We ran optB88-vdW on TiAl3 (Cmmm) and found that its cell volume per atom is 16.3 Å^3/atom. We ran MACE-MPA-0 (machine-learned potential) on NaMnAs (P4/nmm) and found that its cell volume per atom is 19.5 Å^3/atom. As measured, it has a volume of 20.87 Å³/atom (diffraction). When layered perovskite Sr2RuO4 (I4/mmm) (+1.6% biaxial strain in the (001) plane) is calculated with DFT-PBE, the average DOS within approximately ±0.2 eV of the Fermi level is 0.511 states/eV per atom, the spin polarization near E_F is 3.55 %, the maximum site-projected spin moment is 0.706 μ_B, the E(ε) − E(0) is 5.358 meV per atom and the average in-plane normal stress (+ tensile, − compressive) is 3.086 GPa. When WSSe (P-6m2) (-1.6% isotropic strain within the (0001) plane) is calculated with r2SCAN+rVV10, the computed electronic band gap is 0.69 eV. Experiment gives WSSe (P3m1) an optical gap of 1.84 eV (film, 1 layer, photoluminescence band centre). We ran SevenNet-l3i5 (machine-learned potential) on LuYTa2O8 (C2) and found that its lowest zone-center optical phonon frequency (negative if imaginary) is 96.22 1/cm. When Sr2NbSnO6 (Fm-3m) is calculated with MACE-MPA-0 (machine-learned potential), the enthalpy of formation is -2.59 eV/atom. We ran GW (G0W0@LDA) on cubic perovskite RbZnF3 (Pm-3m) (-1% isotropic strain within the (110) plane) and found that its computed electronic band gap is 7.63 eV. We ran DFT-PBEsol on a sheet of MoSTe (biaxial strain ε_∥ = -1.5%) and found that its ⟨d_NN⟩ is 2.495 angstrom, its thickness between the outermost atoms is 3.405 angstrom, its shortest Mo–neighbor distance in the first coordination shell is 2.400 angstrom and its longest Mo bond length in the first coordination shell is 2.686 angstrom. We ran PBE+U on K2Ag4Fe2O5 (P2_1/c) and found that its cell volume per atom is 18.3 Å^3/atom. When Al4TiC4 (P-3m1) is calculated with SevenNet-l3i5 (machine-learned potential), the enthalpy of formation is -0.28 eV/atom. When geikielite (MgTiO3) (R-3) is calculated with PBEsol+U (remark: doubtful), the electron band mass is 3.48 m0. We ran DFT-PBE on Ga2NAs (P3m1) (+1% isotropic strain within the (10-10) plane) and found that its cell volume per atom is 17.6 Å^3/atom. We ran DFT-PBEsol on Al6P5As (C222) and found that its enthalpy of formation is -0.55 eV/atom. When YCo3B4O12 (R32) is calculated with PBE+U, the cell parameter a is 9.345 angstrom and the length of lattice vector c is 7.319 angstrom. When Ge5SiN8 (F-43m) ([111] axis strained uniaxially by +1.5%) is calculated with DFT-PBEsol, the cell parameter a is 8.184 angstrom, the density is 6.101 g/cc, the ⟨d_NN⟩ is 1.890 angstrom, the shortest N–neighbor distance in the first coordination shell is 1.817 angstrom, the longest N bond length in the first coordination shell is 2.019 angstrom and the average Poisson strain is -0.192 %. When Sn2AsI (Pmc2_1) ([001] axis strained uniaxially by -1.6%) is calculated with DFT (LDA), the average DOS within approximately ±0.2 eV of the Fermi level is 0.226 states/eV per atom.